monoclinic ordered Ga0.4Al0.6N in No. 12, (0 0 1) face, t_film = 9.2 Å by HSEsol => calculated energy band gap 2.9 eV; vs lab value: Ga0.4Al0.6N (alloy, P63mc): band gap = 5.0 eV (film, 10 K, band-edge photoluminescence peak)
tetragonal ordered BaSe0.8Te0.2 in No. 87 by LAK (remark: doubtful: it includes the strain energy of another functional's geometry) => formation enthalpy -2.2 eV per atom
YbAg2Si2 in I4/mmm, (100) surface, 8.3 Å film by r²SCAN => workfunction 4.0 eV
tetragonal ThRuSi3 in No. 107 by r2SCAN+SOC => volume 18 A^3/atom
monoclinic Sc6As5Se in No. 12, (0 1 0) face, t_film = 5.7 Å by GGA-PBEsol => calculated energy band gap 0.0 eV
orthorhombic CaAgGe2 in No. 62, (0 0 1) face, t_film = 11.1 Å by GGA-PBEsol => γ_surf 0.5 J m-2
orthorhombic NbSnS3Se in No. 46 by PET-OMat-S (machine-learned potential) => maximum zone-centre vibrational frequency of the computational cell 363.1 cm⁻¹
tetragonal Hf4FeGa in No. 124, Sn-on-Ga substitution (Sn_Ga), on 1 of 4 sublattice sites by TASK => mean density of states in a window of roughly ±0.4 eV centred on E_F 0.810 states/eV per atom
HfNi2Si2 in I4/mmm, Ag substituting for Ni, 1 in 10 by HSE => ΔE_sub 2.3 eV
orthorhombic TiV2Si6 in No. 21, (0 0 1) face, t_film = 6.4 Å by GGA-PBEsol => total magnetic moment per atom 0.2 μ_B/atom
cubic Laves phase PuPt2 by GGA-PBEsol => mean density of states in a window of roughly ±0.4 eV centred on E_F 2.228 states/eV per atom, DOS spin polarization near E_F 79.44 %, largest local magnetic moment (spin contribution) 4.966 Bohr magnetons
ZrPtAl in P-62c by HISS (remark: doubtful: the average over energy may be far from the value at the Fermi level itself, and can even change the other way) => mean density of states in a window of roughly ±0.4 eV centred on E_F 0.282 states/eV per atom
hexagonal ordered Sn0.5Ge0.25Si0.25 in No. 186, neutral vacant Ge site (Va_Ge), cell size N_atoms = 32 by r²SCAN => average outward displacement of the defect's nearest neighbors -0.528 Å, maximum atomic displacement in the host lattice 2.087 Å
tetragonal CaPt2GaSn in No. 129 by r²SCAN => volume 20 A^3/atom
CaNbRh2, slab cut parallel to the (110) plane, film thickness ~9 Å, plane indexed on the ordered lattice by GGA-PBEsol => workfunction 3.6 eV
trigonal Al2WO6 in No. 162 by GGA-PBEsol => c13 169.5 GPa, c33 429.9 GPa, c44 219.1 GPa, ν_H 0.226, isotropic aggregate V_P 8.607 km s⁻¹, transverse wave speed c_T in a polycrystalline solid 5.119 km s⁻¹
orthorhombic HfPtPd2 in No. 63 by r2SCAN+SOC => mean density of states in a window of roughly ±0.2 eV centred on E_F 0.248 states/eV per atom
YNi2CuGa4 in R-3m, (11-20) surface, 6.1 Å film by HSEsol => mean density of states in a window of roughly ±0.2 eV centred on E_F 0.309 states/eV per atom
triclinic W2CrTeO12 in No. 1, neutral O self-interstitial (O_i), 32-atom supercell, elemental reference states by GGA-PBEsol (remark: doubtful: the cell isn't fully relaxed) => defect formation energy 2.0 eV
monoclinic Zr2O2TeS in No. 8 by MS-PBEl (remark: doubtful: it includes the strain energy of another functional's geometry) => enthalpy of mixing ΔH_mix from the P63mc end members ZrOTe and ZrOS 36.73 meV per atom
Sr4Ir4Ga2SiGe in I4mm by GGA-PBEsol => mean density of states in a window of roughly ±0.4 eV centred on E_F 0.478 states/eV per atom, enthalpy of mixing ΔH_mix from the P4mm end members Sr2Ir2GaGe and Sr2Ir2GaSi -0.976 meV per atom
CuPS in Pnma, (010) surface, 3.5 Å film by GGA-PBEsol => ionisation energy 5.2 eV
tetragonal LuSc3Nb4Si4 in No. 107 by r2SCAN-L (remark: doubtful: it includes the strain energy of another functional's geometry) => enthalpy of mixing ΔH_mix from the P4/nmm end members ScNbSi and LuNbSi 2.833 meV per atom
ScAlTa2O8 in P2/m, Hg substituting for Al, 1 in 4 by r2SCAN+D3(BJ)-ATM => net spin magnetization integrated over the cell 1 Bohr magnetons, largest local magnetic moment (spin contribution) 0.223 Bohr magnetons